DFT results

Q: What does PBEsol give for tetragonal HfH2?
A: The average volume per atom is 8.4 A^3/atom.
Measurements on it find a volume of 8.79 Å³/atom (diffraction).

Task: estimate the mBEEF result for Cs2SeBr6 (Fm-3m).
Answer: average volume per atom 38.0 A^3/atom

Q: What does PBEsol give for BaAu2O4 (I41/a, No. 88) (ε_[001] = +1.2%, uniaxial)?
A: The lowest optical-branch frequency at the BZ center (negative for an imaginary mode) is 85.50 cm^-1, the mean high-frequency relative permittivity is 6.389 and the long-wavelength refractive index n∞ averaged over polarisation directions is 2.528.

Task: estimate the r²SCAN+D3(BJ) result for ordered Al0.5Ga0.5Se (Cm, No. 8).
Answer: lowest optical-branch frequency at the BZ center (negative for an imaginary mode) 54.22 cm^-1

Task: estimate the EV93 result for CsYSTe (R3m, No. 160).
Answer: mean high-frequency relative permittivity 5.500, long-wavelength refractive index n∞ averaged over polarisation directions 2.345 and birefringence (ne − no) -0.266

Task: estimate the HSEsol+SOC result for HfTa3C2As2 (P3m1).
Answer: electronic density of states near the Fermi level (within about 0.2 eV) 0.190 states/eV per atom

Task: estimate the r2SCAN result for SrCuSn (P4/nmm, No. 129).
Answer: average volume per atom 25.9 A^3/atom

Q: What does AM05 give for Ti4RhPd (P4/mmm, No. 123)?
A: The lowest optical-branch frequency at the BZ center (negative for an imaginary mode) is 99.18 cm^-1.

Task: estimate the mTASK result for Sr2Ca4TeSeS4 (C2, No. 5).
Answer: harmonic mean of the directional hole effective masses 0.601 m₀

Q: What does r2SCAN give for zinc-blende InP (F-43m) (-0.75% biaxial strain in the (110) plane)?
A: The lowest optical-branch frequency at the BZ center (negative for an imaginary mode) is 298.2 cm^-1, the average κL at room temperature is 76.70 W m⁻¹ K⁻¹ and the κl,avg (300 K, no isotope scattering) is 77.54 W m⁻¹ K⁻¹.
In experiments on unstrained InP (zincblende, F-43m), the thermal conductivity is 68 W/(m K) (298 K).

Q: What does r2SCAN give for Mg2Zn4S3Te3 (P3m1)?
A: The ρ is 4.333 g/cm³, the ⟨dNN⟩ is 2.472 Å, the unit cell dimension a is 4.138 Å, the cell length c is 20.39 Å and the mean Mg-site bond distance (CN = 4) is 2.598 Å.

Task: estimate the HSE06 result for Cd6Te5Se (Cm) (+1.5% biaxial strain in the (010) plane).
Answer: unit cell dimension a 23.02 Å, unit-cell edge length b 4.530 Å, cell length c 8.064 Å, ρ 5.534 g/cm³, ⟨dNN⟩ 2.796 Å and minimum distance from Se to its nearest neighbors 2.701 Å

Task: estimate the r²SCAN+rVV10 result for ZrHf2SSe5 (P3m1, No. 156) (ε_[11-20] = -0.5%, uniaxial).
Answer: average volume per atom 24.8 A^3/atom

Q: What does PBEsol give for RbYS2 (R-3m, No. 166) (under 0.5 GPa)?
A: The calculated energy gap is 2.13 eV.
When RbYS2 (R-3m) is measured, the band gap is 4.04 eV (doped, band edge in photoluminescence excitation).

Q: What does HSE06 give for MoIn4 (Im-3m)?
A: The average volume per atom is 25.6 A^3/atom.

Task: estimate the MACE-MPA-0 (machine-learned potential) result for RbK2LaBr6 (R3, No. 146).
Answer: C44 4.66 GPa, Poisson's ratio from the Hill-averaged bulk and shear moduli 0.356, polycrystalline longitudinal elastic wave velocity vl 2.397 km/s, polycrystalline shear wave velocity 1.134 km/s and ΘD (elastic) 108.0 K

Task: estimate the rev-vdW-DF2 result for C54 TiGe2 (Fddd).
Answer: average volume per atom 16.1 A^3/atom
As measured, TiGe2 (Fddd) has a volume of 15.97 Å³/atom (diffraction).

Q: What does LDA give for NaTaOCl4 (C2, No. 5)?
A: The E_form is -2.14 eV per atom.

Q: What does vdW-DF-cx give for Ga2SeTe2 (Cc, No. 9)?
A: The E_form is -0.38 eV per atom.

Q: What does rVV10 give for Al4HfZrN4 (P2/m, No. 10)?
A: The average volume per atom is 11.9 A^3/atom.

Task: estimate the HSE06 result for HgZnO2 (R3m).
Answer: average volume per atom 14.4 A^3/atom

Task: estimate the HSE06+D3 result for HfZrS2Se2 (Cm) (+2% uniaxial strain along [010]) (remark: without LO-TO splitting).
Answer: highest Γ-point phonon frequency 310 cm^-1

Task: estimate the MS1 result for Ba2CrNbS4O2 (I4/mmm) (remark: not the ground state).
Answer: magnetic moment per atom 0.30 Bohr magnetons per atom

Task: estimate the PBEsol result for CsNa2LaCl6 (R3, No. 146) (remark: doubtful).
Answer: harmonic mean of the directional hole effective masses 2.743 m₀

Q: What does vdW-DF2 give for Sr3AgPd2Zn3Ga3 (Cm, No. 8)?
A: The average volume per atom is 25.6 A^3/atom.

Q: What does PBEsol give for ordered Cd0.8Mg0.2Te (I-4m2, No. 119) (remark: without LO-TO splitting)?
A: The highest Γ-point phonon frequency is 266 cm^-1.

Q: What does r²SCAN+D3(BJ)-ATM give for CaTeO4 (P2/c)?
A: The E_form is -1.98 eV per atom.

Q: What does LDA give for CsInCl2 (C2/c)?
A: The average volume per atom is 32.1 A^3/atom.

Task: estimate the r2SCAN result for SnHg4S2Te3 (Cm).
Answer: electronic density of states near the Fermi level (within about 0.2 eV) 0.143 states/eV per atom

Q: What does MACE-MPA-0 (machine-learned potential) give for IrRh2Si2 (C2/m, No. 12)?
A: The average volume per atom is 14.2 A^3/atom.

Q: What does r2SCAN give for MgNiCuZn (F-43m, No. 216) (under 5 GPa) (remark: without LO-TO splitting)?
A: The highest Γ-point phonon frequency is 333 cm^-1.

Task: estimate the DD-r²SCANH result for α-BeO (under 2 GPa).
Answer: calculated direct band gap 11.61 eV
As measured, BeO (P63mc) at ambient pressure has a band gap of 10.6 eV.